Simulation summary

GGA-PBEsol predicts that NiAu3In (space group I4mm) (at 10 GPa) has a cell volume per atom of 15.5 Å³/atom.
MACE-MPA-0 (machine-learned potential) gives NbMo7 (space group P4/mmm) (at 5 GPa) a cell volume per atom of 15.7 Å³/atom.
GGA-PBEsol gives Au3AgIn3Sb2 (space group I-4m2) (-3% biaxial strain in the (110) plane) a cell volume per atom of 23.1 Å³/atom.
EAM (force field) gives Co4Ni (space group Immm) (-0.8% biaxial strain in the (100) plane) a cell volume per atom of 11.5 Å³/atom.
GGA-PBEsol predicts that WMo2O6 (space group C222) has a cell volume per atom of 21.3 Å³/atom.
GGA-PBEsol predicts that ordered Hf0.5Ti0.5Zr2Si2 (space group P4/m) (+1% biaxial strain in the (001) plane) has a cell volume per atom of 17.8 Å³/atom.
GGA-PBEsol gives TaNb2W3Al2 (space group C2) a cell volume per atom of 16.1 Å³/atom.
PET-OMat-S (machine-learned potential) predicts that Co2IrSi2 (space group P3m1) has a cell volume per atom of 13.6 Å³/atom.
PET-OMat-S (machine-learned potential) gives Ga2BPAs2 (space group Imm2) a cell volume per atom of 19.1 Å³/atom.
GGA-PBEsol predicts that MnCo2Al (space group Fm-3m) has a cell volume per atom of 11.1 Å³/atom.
GGA-PBEsol predicts that RuCuAl4 (space group C2/m) has a cell volume per atom of 13.8 Å³/atom.
GGA-PBEsol predicts that W5MoN6 (space group P3m1) has a cell volume per atom of 11.5 Å³/atom.
HSE06+D3 gives InSiS3 (space group P-31m) (+1% uniaxial strain along [1-100]) a cell volume per atom of 22.4 Å³/atom.
HSE06 predicts that Pd2NiSi4 (space group C2/m) (-1.6% uniaxial strain along [100]) has a cell volume per atom of 14.6 Å³/atom.
GGA-PBEsol predicts that Ga3PAs2 (space group I-4m2) has a cell volume per atom of 21.8 Å³/atom.
GGA-PBEsol predicts that GdVO4 (space group I41/amd) has a cell volume per atom of 13.6 Å³/atom. Experiment gives it a volume of 13.86 Å³/atom (293 K, diffraction).
rev-vdW-DF2 predicts that Ti2Pt3S3Se7 (space group P3m1) has a cell volume per atom of 20.7 Å³/atom.
GGA-PBEsol gives ordered PbS0.625Se0.125Te0.25 (space group P2/m) a cell volume per atom of 27.9 Å³/atom.
PET-OMat-S (machine-learned potential) gives Sr2Co3Sb4 (space group P-4m2) a cell volume per atom of 23.3 Å³/atom.
HSE06 predicts that CuAgSbO3 (space group Pc) has a cell volume per atom of 13.6 Å³/atom.
GGA-PBEsol predicts that V4N (space group Pm-3m) (-1% biaxial strain in the (110) plane) has a cell volume per atom of 11.7 Å³/atom.
r2SCAN+D3(BJ) predicts that dry ice (CO2) (-1.5% uniaxial strain along [110]) has a cell volume per atom of 13.4 Å³/atom. As measured, unstrained CO2 (Pa-3) has a volume of 14.82 Å³/atom (150 K, diffraction).
LDA gives Ba2MgSeO6 (space group Fm-3m) (-2.4% biaxial strain in the (001) plane) a cell volume per atom of 11.9 Å³/atom.
GGA-PBEsol predicts that wurtz-stannite Cu2CdSiS4 (at 2.5 GPa) has a cell volume per atom of 18.2 Å³/atom. Experiment gives Cu2CdSiS4 (Pmn21) at ambient pressure a volume of 19.24 Å³/atom (diffraction).